DFT results

[r2SCAN meta-GGA] InGa5AlSb7 (No. 160) (remark: doubtful: it includes the strain energy of another functional's geometry): formation energy per atom = -0.22 eV atom⁻¹
[DFT (PBE)] HfVO4 (No. 113), FM state: net magnetic moment μ = 0.17 μB per atom
[DFT-LDA] 1T-TiSe2, at a pressure of 1 GPa: mean density of states in a window of roughly ±0.2 eV centred on EF = 0.320 states/eV per atom, avg. Fermi velocity vF = 4.648 10⁵ m/s
[DFT (PBEsol)] ScRh6C2S2 (No. 6), (100) in-plane biaxial strain of +3%: longest Sc bond length in the first coordination shell = 2.575 Å, lattice strain Δd/d0 of the (100) planes = -5.081 %
[PBE0] Hg3S2Se (No. 156): calculated bandgap energy = 0.64 eV
[DFT-LDA] HfZrNb2W2 (No. 51), keeping the HfZrV2W2 lattice: nearest-neighbor distance averaged over all atoms = 2.734 Å, mean bond length between the Nb site and its 6 nearest neighbours = 2.593 Å
[SevenNet-l3i5 (machine-learned potential)] SnSi5Ge6 (No. 5), +3% uniaxial strain parallel to [010]: volume per atom = 23.2 Å³/atom
[DFT-LDA] Ti2CuAl (Pmmm) (remark: doubtful: it includes the strain energy of another functional's geometry): formation energy per atom = -0.24 eV atom⁻¹
[DFT (PBEsol)] Si8C3Ge5 (Cm), +2.4% biaxial strain in the (001) plane, other dimensions held (remark: doubtful): strain-induced change in total energy = 14.82 meV/atom
[DFT (PBEsol)] GaAl2PAs2 (No. 156), at a pressure of 2 GPa (remark: without LO-TO splitting): maximum zone-center phonon frequency (no LO-TO splitting) = 433 cm⁻¹
[DFT (PBEsol)] Pb3BPO3 (No. 194): volume per atom = 17.8 Å³/atom
[DFT-LDA] Ni2Sb2S3Se3 (No. 146) (remark: doubtful: it includes the strain energy of another functional's geometry): formation energy per atom = -0.24 eV atom⁻¹
[DFT (PBEsol)] BaK2S2 (P-3m1), +0.5% uniaxial strain along [11-20]: calculated bandgap energy = 2.68 eV
[PW91] SnSi2 (No. 139): formation energy per atom = 0.42 eV atom⁻¹
[r2SCAN meta-GGA] CsNC (No. 38): lowest optical-branch frequency at the BZ center (negative for an imaginary mode) = 42.94 cm⁻¹
[r2SCAN meta-GGA] BaCaHf2O6 (No. 123), keeping the BaSrHf2O6 lattice: electron band mass = 0.50 m_e
[PBE+D3(BJ)] MgS (No. 186), +2% biaxial strain in (0001), no Poisson relaxation: directionally averaged hole effective mass (harmonic mean) = 0.679 m_e, strain-induced change in total energy = 7.313 meV/atom, average of the two in-plane principal stresses (tension taken as positive) = 2.600 GPa
[DFT (PBEsol)] Ga3As2N, 2D sheet, keeping the Ga3P2N lattice: nearest-neighbor distance averaged over all atoms = 1.955 Å, out-of-plane distance between the outermost atoms = 0.000 Å, mean bond length between the As site and its 3 nearest neighbours = 2.263 Å
[DFT (PBE)] Sc2CrSiN4 (P-6m2): net magnetic moment μ = 0.41 μB per atom
[DFT (PBE)] AuSbS2 (No. 12): smallest first-neighbour distance of sulfur = 2.573 Å, longest S bond length in the first coordination shell = 2.810 Å
[WC] NaCl-type GaN: isotropic shear modulus μ (Hill approximation) = 167.5 GPa, Hill-averaged Young's modulus = 407.6 GPa, elastic stiffness c11 = 385.8 GPa, elastic stiffness c44 = 222.7 GPa, Voigt-Reuss-Hill Poisson ratio ν_VRH = 0.217; vs experiment: GaN (P63mc): shear modulus 123 GPa (isotropic average of measured elastic constants), Young's modulus 308 GPa (single crystal), Poisson's ratio 0.183 (298 K)
[DFT (PBEsol)] SnSi3Ge4 (No. 25): formation energy per atom = 0.05 eV atom⁻¹
[DFT (PBE)] Ga2TeSe (P4/mbm): volume per atom = 26.3 Å³/atom
[rigid-ion Morse (force field)] MgMnO2 (No. 156): elastic stiffness c44 = 18.86 GPa